Al3CoRu2 (space group #164), nickel-for-ruthenium substitution (Ni_Ru), 1/12 substitution; HSE06; density of states within about 0.4 eV of the Fermi energy: 0.261 states/eV per atom
Bi2Sn2Ca (space group #63), (001) surface plane, 4.6 Å slab; r2SCAN; density of states within about 0.2 eV of the Fermi energy: 0.384 states/eV per atom
B-Ta2O5, (001) surface plane, 13.4 Å slab; HSE06; calculated bandgap energy: 4.1 eV; vs lab value: bulk Ta2O5 (Amm2): band gap = 4.0 eV (powder, diffuse reflectance)
GaHf4AsN2 (space group #187); PBEsol; density of states within about 0.2 eV of the Fermi energy: 0.323 states/eV per atom; arithmetic mean of the Voigt and Reuss shear moduli: 108.0 GPa; modulus of elasticity (Hill average): 269.2 GPa; second-order elastic constant C11: 291.3 GPa; second-order elastic constant C12: 103.0 GPa; second-order elastic constant C13: 125.1 GPa